[DFT-LDA] Al3AsSb2 in P6_3mc, no. 186 (remark: without LO-TO splitting): highest zone-center phonon = 365 cm⁻¹
[DFT (r2SCAN)] PdCuZnAl in P4mm, (110) surface, 10.7 Å film: density of states within about 0.2 eV of the Fermi level = 0.333 states/eV per atom
[DFT (PBEsol)] U2SbN2 in I4/mmm, (101) surface, 3.6 Å film: density of states within about 0.2 eV of the Fermi level = 2.247 states/eV per atom, spin polarisation near the Fermi level = 99.43 %, largest spin moment on one atom = 1.175 μB
[hybrid DFT (HSE06)] (001)-oriented Zn2WO4 surface in C2/c, no. 15, 10.8 Å thick film (remark: doubtful: this method may have relaxed the cell to another structure than the given one): electron affinity = 2.50 eV
[TM] MgHfFe4 in F-43m: density of states within about 0.4 eV of the Fermi level = 0.842 states/eV per atom, spin polarisation near the Fermi level = -8.29 %, largest spin moment on one atom = 1.705 μB
[hybrid DFT (HSE06)] NbW6Al in C2/m: calculated band gap = 0.00 eV
[SCAN+rVV10] Hf2TiS5Se in Cm, no. 8, two-dimensional (2D) nanosheet, 1L: formation energy = -1.62 eV per atom
[SevenNet-l3i5+D3(BJ) (machine-learned potential)] ordered Cd0.625Hg0.375O in P1, no. 1: formation energy = -0.79 eV per atom
[r2SCAN+SOC] Mg6RhAg in I4/mmm, (100) surface, 9.1 Å film: work function = 3.95 eV
[DFT (r2SCAN)] In3Sn in P4/mmm, neutral B interstitial, 32-atom cell: largest shift of a host atom = 0.275 Å
[PET-OMAD-S (machine-learned potential)] ScTe2 in C2/m, In substituting for Sc, 1 in 10: substitution energy = 3.15 eV
[hybrid DFT (HSE06)] scheelite-type SrMoO4, Re on the Sr site, 1 of 4 replaced: calculated widest gap near the Fermi level = 1.558 eV, calculated gap between filled and empty levels = 1.345 eV, net spin moment of the cell = 1 μB, largest spin moment on one atom = 1.566 μB
[DFT (r2SCAN)] VPt6Pd in P4/mmm, no. 123, neutral Pd vacancy, supercell size: 32 atoms: density of states within about 0.4 eV of the Fermi level = 1.020 states/eV per atom
[DFT (r2SCAN)] half-Heusler MgCuSb: volume = 19.7 Å³ per atom; vs experiment: volume 19.55 Å³/atom (diffraction)
[DFT-LDA] Nb5Al3, film, in (101) orientation,, around 11 angstroms thick, outermost niobium swapped out for hafnium: work function = 3.82 eV
[DFT (PBEsol)] HfZr4CN4 in I4mm, no. 107 (remark: doubtful): density of states within about 0.4 eV of the Fermi level = 0.277 states/eV per atom